Simulation summary

rSCAN run on cubic SrTiO3, neutral Ti on the Sr site, 40-atom simulation cell finished: maximum local spin moment = 1.506 Bohr magnetons
PBEsol run on FeCoSi2 in P2_1, #4 finished: maximum local spin moment = 0.661 Bohr magnetons
HSE06 run on WMoS4 in P-6m2, #187, Bi incorporated on the Mo sublattice, 1 out of 4 finished: maximum local spin moment = 0.280 Bohr magnetons
r²SCAN run on Sr2FeO3Cl in P4/nmm, #129 (remark: not the ground state) finished: maximum local spin moment = 3.613 Bohr magnetons [measured: ordered moment = 3.93 μB (for Fe, at 4 K, by neutron diffraction, on a powder)]
PBEsol run on CoF2 in P42/mnm, neutral Co vacancy, 24-atom cell finished: maximum local spin moment = 2.814 Bohr magnetons
r²SCAN run on CuCrS2 in R3m, #160, biaxially strained by +3% in the (0001) plane finished: maximum local spin moment = 2.817 Bohr magnetons [measured: unstrained CuCrS2 (R3m): ordered moment = 2.37 μB (for Cr, by neutron diffraction)]
HSE03 run on HfWTi2O8 in Cmm2, #35 finished: maximum local spin moment = 0.507 Bohr magnetons
PBE run on Cr2F5 in C2/c finished: maximum local spin moment = 3.936 Bohr magnetons [measured: ordered moment = 2.66 μB (for Cr, 2 K, neutron powder diffraction)]
PBEsol run on tapiolite FeTa2O6 finished: maximum local spin moment = 3.558 Bohr magnetons [measured: ordered moment = 4.08 μB (for Fe)]
PBE run on TiNbO4 in P21/c, (001) surface, 7.6 Å film (remark: doubtful) finished: maximum local spin moment = 0.515 Bohr magnetons
PBE+D3(BJ) run on NiClBr in R3m, #160, ultrathin sheet, 1 monolayer finished: maximum local spin moment = 1.443 Bohr magnetons
PBEsol run on LiFeF4 in Cmmm, #65 (remark: not the ground state) finished: maximum local spin moment = 4.132 Bohr magnetons